Calculated properties

Formula	Space group	Case	Theory	Result	measured
Pb1 S1 Se1 Sn1	No. 123	-	DFT-PBEsol	ΔE<sub>f</sub> -0.49 eV per atom	-
Mg1 O3 Ti1	No. 12	biaxially strained by +3% in the (001) plane	rigid-ion Morse (force field)	volume per atom 11.8 Å^3/atom	unstrained Mg1 O3 Ti1 (R-3): volume = 10.26 Å³/atom (diffraction)